PBE+D3(BJ) run on CuCl, slab model of the (110) surface, roughly 9 Å in thickness, outermost Cl sites occupied by Br finished: electron affinity = 4.0 eV
DFT-LDA run on SnO2 (space group P3221) finished: mean atomic volume = 15 A^3/atom [lab value: SnO2 (P42/mnm): volume = 11.92 Å³/atom (diffraction)]
PET-OMat-S+D3(BJ) (machine-learned potential) run on W2MoSi6 (space group C222, no. 21) finished: mean atomic volume = 13 A^3/atom
DFT-LDA run on Mg2CdZnO4 (space group P3m1, no. 156) finished: mean atomic volume = 12 A^3/atom
r²SCAN run on Bi2Sb2Se3Te3, sheet finished: computed largest energy gap near the Fermi level = 0.652 eV, computed HOMO-LUMO energy gap ΔEHL = 0.652 eV
rev-vdW-DF2 run on GeSb2Te4 (space group R3m), sheet, 2 layers (remark: doubtful) finished: work function φ = 5.3 eV
PBE+D3(BJ) run on VSnS4 (space group C2/m, no. 12) finished: DOS near EF (about ±0.2 eV) = 0.435 states/eV per atom, spin polarisation near the Fermi level = 58.22 %, maximum atom-resolved spin moment = 0.710 μB
PET-OMat-S (machine-learned potential) run on Sc3Al2N5 (space group I4/mmm, no. 139) finished: mean atomic volume = 10 A^3/atom
PBE+D3(BJ) run on Ga2TeSe (space group P3m1) finished: directionally averaged hole effective mass (harmonic mean) = 0.189 m0, isotropic shear modulus μ (Hill approximation) = 17.97 GPa, E_Hill = 44.61 GPa, C11 = 79.04 GPa, C12 = 20.54 GPa
GGA-PBE run on HfTiN2 (space group P4/mmm, no. 123), (110) face, film thickness 8.8 Å finished: work function φ = 2.3 eV
DFT-LDA run on Ti2NbN3 (space group I4/mmm, no. 139), Sn at the Nb position, 1-in-5 replacement (remark: doubtful: it includes the strain energy of another functional's geometry) finished: ΔE_sub = 5.7 eV
GGA-PBE run on Ba2HfZrSO5 (space group Imma, no. 74) finished: mean atomic volume = 17 A^3/atom
HSE run on Ag2O (space group P42/nnm, no. 134), Pt at the Ag position, (001)-oriented, in-plane biaxial strain of -0.8%, 1 of 16 sites doped (remark: doubtful) finished: M_tot per cell = 0.998 μB
HSE06+D3(BJ) run on MgZnO2 (space group P3m1, no. 156) finished: computed minimum vertical band gap = 3.393 eV [lab value: MgZnO2 (alloy, P63mc): band gap = 4.5 eV (film)]
PET-OMAD-S (machine-learned potential) run on Ru4GeSi3 (space group R3), neutral Ru-on-Ge antisite, 32-atom cell, from the pure elements finished: E_form = 2.2 eV
r2SCAN+SOC run on L12 HfRh3 finished: DOS near EF (about ±0.4 eV) = 0.851 states/eV per atom
MEAM (force field) run on B2 CoFe (space group Pm-3m, no. 221), (110) face, film thickness 12.1 Å finished: surface energy σ = 2.5 J m-2
PET-OMat-S (machine-learned potential) run on CoZn (space group P6/mmm, no. 191) finished: isotropic shear modulus μ (Hill approximation) = 50.23 GPa, E_Hill = 130.3 GPa, C11 = 207.1 GPa, C12 = 100.6 GPa, C13 = 40.16 GPa, C33 = 197.6 GPa
r²SCAN run on InAl2N3 (space group P3m1) finished: mean atomic volume = 12 A^3/atom
GGA-PBE run on Ta2O5 (space group Cmmm), N substituting for O (site 2 of 3), 5% N finished: M_tot per cell = 1.001 μB, maximum atom-resolved spin moment = 0.456 μB
HSE06@PBE run on Cd3ZnTe2S2 (space group Cmm2, no. 35) finished: computed E_gap = 1.3 eV
MACE-MPA-0 (machine-learned potential) run on Pt3PdSb8 (space group R-3, no. 148) finished: isotropic shear modulus μ (Hill approximation) = 42.46 GPa, E_Hill = 109.8 GPa, C11 = 144.2 GPa, C12 = 58.17 GPa, C13 = 64.70 GPa, C33 = 133.9 GPa
GGA-PBEsol run on SrBi2O6 (space group P-31m) finished: isotropic shear modulus μ (Hill approximation) = 35.84 GPa, E_Hill = 93.46 GPa, C11 = 171.2 GPa, C12 = 90.49 GPa, C13 = 47.18 GPa, C33 = 80.16 GPa
DFT-LDA run on CaMnSi (space group P4/nmm, no. 129), (100) face, film thickness 9.8 Å finished: net spin moment = 0.8 μB/atom
GGA-PBE run on MoSeTe (space group P-6m2, no. 187), Br at the Se position, 1-in-8 replacement (remark: doubtful: the moment doesn't fit the electron count, so bands are partly filled on this k-mesh) finished: computed largest energy gap near the Fermi level = 0.285 eV, computed HOMO-LUMO energy gap ΔEHL = 0.000 eV
SevenNet-l3i5 (machine-learned potential) run on Hf2SiGeO8 (space group C222, no. 21) finished: mean atomic volume = 12 A^3/atom
GGA-PBE run on Lu3ScS4 (space group Pm-3m, no. 221), neutral S vacancy defect (next to 6 Lu), 32 atoms per supercell finished: DOS near EF (about ±0.4 eV) = 0.509 states/eV per atom
GGA-PBE run on 4H-ZnS (space group P63mc), (10-10) surface, 10.0 Å film finished: surface energy σ = 0.5 J m-2
r²SCAN run on NbWAl6 (space group I4/mmm, no. 139) finished: cell length a = 7.642 angstrom, unit-cell parameter c = 16.79 angstrom
DFT-LDA run on Fe3Co (space group Pmma, no. 51), (100) face, film thickness 4.0 Å (remark: doubtful: it includes the strain energy of another functional's geometry) finished: surface energy σ = 3.2 J m-2
DFT-LDA run on AlBNSb (space group R3m, no. 160) finished: DOS near EF (about ±0.2 eV) = 0.138 states/eV per atom
HSE run on BP, 2D sheet finished: computed E_gap = 1.4 eV